Computed values

## Ge3Si7C2 in Cm
r2SCAN results
formation energy per atom: 0.22 eV/atom

## Hf3Zr2S10 (hafnium zirconium sulfide) in C2/m
PBE+D3(BJ) results
formation energy per atom: -1.68 eV/atom

## IrCoNiSi6 (iridium cobalt nickel silicide) in P3m1, (11-20) slab, 3.9 Å thick layer
LDA results
calculated bandgap: 0.00 eV

## intermetallic NiAl in R-3m, (10-10) slab, 7.0 Å thick layer
PBEsol results
vacuum work function: 4.41 eV
lab value: NiAl (CsCl structure (B2), Pm-3m): work function = 4.81 eV ((110) face, photoemission low-energy cutoff)

## WNbS3Te in P3m1, Ta_{Nb}, 1/4 substitution
r2SCAN results
remark: doubtful
DOS within ~0.4 eV of E_F: 0.447 states/eV per atom

## Ge5Si3 in P3m1, As_{Ge} (site 2 of 5), 1/20 substitution
PBEsol results
energy of substitution: 0.42 eV

## Bi2O2Se in I4/mmm, (101) slab, 3.7 Å thick layer
PBE results
remark: doubtful: it includes the strain energy of another functional's geometry
surface energy γ: 0.39 J m-2

## intermetallic AlAg in P4/mmm
optB88-vdW results
remark: doubtful: it includes the strain energy of another functional's geometry
ΔE_mix vs. Fm-3m Al and Fm-3m Ag: -5.821 meV/atom

## Ge2N2O in Cm, neutral v_{O}, 30-atom simulation cell
PBE0 results
calculated width of the largest electronic gap close to E_F: 4.382 eV
calculated energy separation between the highest filled and lowest empty states: 4.382 eV

## Ru, (111) slab, around 11 angstroms thick, outermost ruthenium swapped out for copper
PBEsol results
vacuum work function: 4.83 eV

## Mg4CdSeTe4 in R-3m, Bi_{Te} (next to 3 Cd and 3 Mg), 1/12 substitution
LDA results
DOS within ~0.4 eV of E_F: 0.201 states/eV per atom

## ThCoSi3 (thorium cobalt silicide) in I4mm, (100) slab, 10.3 Å thick layer
PBEsol results
vacuum work function: 4.03 eV

## intermetallic LiCu in P4/mmm
PBEsol results
mean atomic volume: 12.3 Å^3/atom

## HgMg4Te5 (mercury magnesium telluride) in I-4, (100) slab, 10.2 Å thick layer
r2SCAN results
calculated smallest valence-to-conduction band gap at the same k-point: 2.163 eV

## intermetallic AgInBi in Imm2, (010) slab, 8.4 Å thick layer
r2SCAN results
remark: doubtful: it includes the strain energy of another functional's geometry
surface energy γ: 0.16 J m-2

## RuCuAl4 in I422, (100) surface, 8.9 Å film
PBEsol results
DOS within ~0.2 eV of E_F: 0.570 states/eV per atom